1. CsKSe (cesium potassium selenide) in F-43m, no. 216: GGA-PBEsol Poisson's ratio (Hill average) 0.349, longitudinal speed of sound in a polycrystal 2.619 km/s, transverse speed of sound in a polycrystal 1.263 km/s, elastic Debye temperature 120.9 K
2. fcc iridium: GGA-PBEsol Poisson's ratio (Hill average) 0.242, longitudinal speed of sound in a polycrystal 5.619 km/s, transverse speed of sound in a polycrystal 3.277 km/s, elastic Debye temperature 448.1 K; vs measured: Poisson's ratio 0.26 (fcc, 298 K, annealed), longitudinal speed of sound 5380 m/s (fcc, 293 K), transverse speed of sound 3.29 km/s (polycrystal), Debye temperature 420 K (calorimetric, limit T to 0 K)
3. α-aluminium: GGA-PBE Poisson's ratio (Hill average) 0.345, longitudinal speed of sound in a polycrystal 6.460 km/s, transverse speed of sound in a polycrystal 3.139 km/s, elastic Debye temperature 412.0 K; vs measured: Poisson's ratio 0.33 (cast), longitudinal speed of sound 6.42 km/s (polycrystal, 295 K), transverse speed of sound 3.04 km/s (polycrystal, 295 K), Debye temperature 390 K (fcc, 298 K)
4. spinel ZnSc2O4: MACE-MPA-0+D3(BJ) (machine-learned potential) Poisson's ratio (Hill average) 0.314, longitudinal speed of sound in a polycrystal 7.826 km/s, transverse speed of sound in a polycrystal 4.074 km/s, elastic Debye temperature 592.7 K
5. intermetallic IrNi2Cu in Pmmm, no. 47: GGA-PBE Poisson's ratio (Hill average) 0.316, longitudinal speed of sound in a polycrystal 5.054 km/s, transverse speed of sound in a polycrystal 2.621 km/s, elastic Debye temperature 379.9 K
6. BaTaO3 (barium tantalum oxide) in Pm-3m, no. 221: GGA-PBE Poisson's ratio (Hill average) 0.277, longitudinal speed of sound in a polycrystal 5.891 km/s, transverse speed of sound in a polycrystal 3.273 km/s, elastic Debye temperature 449.9 K
7. Co3RuSi8 (cobalt ruthenium silicide) in Pm-3m, no. 221: PET-OMat-S (machine-learned potential) Poisson's ratio (Hill average) 0.332, longitudinal speed of sound in a polycrystal 7.131 km/s, transverse speed of sound in a polycrystal 3.574 km/s, elastic Debye temperature 500.1 K
8. rock salt tin monophosphide in Fm-3m, no. 225: r²SCAN Poisson's ratio (Hill average) 0.289, longitudinal speed of sound in a polycrystal 4.832 km/s, transverse speed of sound in a polycrystal 2.631 km/s, elastic Debye temperature 314.8 K
9. diamond-cubic germanium in Fd-3m, no. 227: GFN1-xTB (tight binding) Poisson's ratio (Hill average) 0.291, longitudinal speed of sound in a polycrystal 4.809 km/s, transverse speed of sound in a polycrystal 2.611 km/s, elastic Debye temperature 299.0 K; vs measured: Poisson's ratio 0.278 (cubic), longitudinal speed of sound 5400 m/s, or 5.4 km/s (low frequency), transverse speed of sound 3.26 km/s, Debye temperature 374 K (pure)
10. intermetallic CoAu in P4/mmm, no. 123: GGA-PBE Poisson's ratio (Hill average) 0.350, longitudinal speed of sound in a polycrystal 3.969 km/s, transverse speed of sound in a polycrystal 1.908 km/s, elastic Debye temperature 261.3 K
11. PbNbO3 (lead niobium oxide) in Pm-3m, no. 221: r²SCAN Poisson's ratio (Hill average) 0.400, longitudinal speed of sound in a polycrystal 5.383 km/s, transverse speed of sound in a polycrystal 2.195 km/s, elastic Debye temperature 311.7 K
12. Sr3In in Fm-3m: RPBE Poisson's ratio (Hill average) 0.315